compound	space group	system	theory	VBM depth below vacuum [eV]	experiment
RbK5P2	P3m1	(11-20) surface, 11.3 Å film	vdW-DF-cx	1.31	-
monoclinic Sn$_2$GeS$_2$Se$_4$	C2/m	isolated sheet, 2 layers	HISS	6.75	-
rhombohedral NbInO$_3$	R$\bar{3}$	isolated sheet, 1 layer	DFT (r2SCAN)	5.88	-
CoSb$_2$O$_3$Br$_2$	-	isolated sheet	BEEF-vdW	5.71	-
monoclinic AuCsSe$_3$	C2/c	(010) facet, 13.1 Å film	hybrid DFT (HSE06)	5.75	-
orthorhombic YGe$_2$NbO$_6$	Amm2	(010) facet, 12.4 Å film	HISS	7.11	-
In$_2$Bi$_2$Sb$_2$Te$_9$	-	isolated sheet	DFT (r2SCAN)	5.23	-
orthorhombic Ag$_2$SiSeTe$_2$	Cmc2$_1$	(010) facet, 11.1 Å film	vdW-DF3-opt1	5.20	-
rhombohedral VTe$_2$	R3m	isolated sheet, 1 layer	rev-vdW-DF2	5.24	-
CaCdPH	P63mc	(11-20) surface, 8.4 Å film	DFT (r2SCAN)	4.49	-
monoclinic GaS	C2/m	isolated sheet, 1 layer	rVV10	6.18	GaS (P63/mmc): ionisation energy = 6.5 eV (ultraviolet photoemission in ultrahigh vacuum)
tetragonal Ba$_4$As$_2$O	I4mm	(100) facet, 5.1 Å film	SCAN+rVV10	2.24	-
hexagonal KTe	P6$_3$/mmc	(11$\bar{2}$0) facet, 13.9 Å film	r2SCAN+rVV10	3.95	-
tetragonal In$_2$BaTe$_4$	I422	(100) facet, 16.9 Å film	DFT (LDA)	5.63	-
Hf2ZrS3Se3	P31m	sheet, 2 layers	rVV10	5.94	-
Ga$_3$InSe$_3$S	-	isolated sheet	BLYP	5.63	-